Simulation summary

According to GLLB-SC, ordered Zn1.5Cd0.5GaNO2 in P1, triclinic has a hole eff. mass (directional harmonic avg.) of 0.706 m₀. At the rMS-RPBEl level, AgPd3Sc2 in P4mm, tetragonal shows a density of states N(E) averaged over approximately EF ± 0.2 eV of 0.601 states/eV per atom. According to SevenNet-l3i5 (machine-learned potential), GeBi2Te4 in I-4m2 (remark: without LO-TO splitting) has a highest-frequency Γ mode without LO–TO splitting of 107 cm⁻¹. As measured, GeBi2Te4 (R-3m) has a highest zone-centre phonon of 152 cm⁻¹ (single crystal, 300 K, Raman scattering). At the PBEsol level, Cu5Sn in C2/m, monoclinic shows a V/N of 13.0 A^3/atom. According to PBEsol, ordered Cs0.5K0.5ZnSb0.75P0.25 in Cm, monoclinic (under uniaxial strain of +2.4% in the [001] direction, other dimensions fixed) has a strain energy of 4.126 meV/atom and a uniaxial stress σ (positive in tension) of 1.780 GPa. According to PET-OMat-S (machine-learned potential), CoFe2Ni5 in Pmmm, orthorhombic has a bulk elastic modulus of 175 GPa. At the PET-OMat-S (machine-learned potential) level, Cu3SbTe4 in I-42m, tetragonal ((001) plane strained biaxially by +2%) shows a strain energy of 2.866 meV/atom and an avg. in-plane stress (+ = tension) of 0.829 GPa. At the rev-vdW-DF2 level, 4H-GaSe (strained +3% in shear between [1-100] and [11-20]) shows an electron effective mass of 0.10 m₀. When unstrained GaSe (phase not stated) is measured, the electron mass is 0.5 m_e (in the basal plane, indirect-gap conduction band minimum).